Benchmark for Sc2Ni2Sn (P4/mbm)

Lattice constant c: measured: 3.38 Å (diffraction) | calculated: DFT-PBEsol 3.356 Å; DFT (LDA) 3.247 Å; DFT-PBE 3.403 Å
Lattice constant a: measured: 7.093 Å (diffraction) | calculated: DFT (LDA) 6.992 Å; DFT-PBE 7.115 Å; DFT-PBEsol 7.008 Å
Volume: measured: 17.00 Å³/atom (diffraction) | calculated: PET-OMAD-S (machine-learned potential) 16.42 Å³/atom; DFT (LDA) 15.85 Å³/atom; PET-MAD-S 1.6 (machine-learned potential) 16.82 Å³/atom; SevenNet-0 (machine-learned potential) 17.15 Å³/atom; DFT-PBEsol 16.44 Å³/atom; DFT-PBE 17.23 Å³/atom; DFT-r2SCAN 16.82 Å³/atom; BEEF-vdW 17.33 Å³/atom; PET-OMat-S (machine-learned potential) 17.08 Å³/atom; SevenNet-l3i5 (machine-learned potential) 17.12 Å³/atom; r2SCAN+rVV10 16.64 Å³/atom; MACE-MPA-0 (machine-learned potential) 17.13 Å³/atom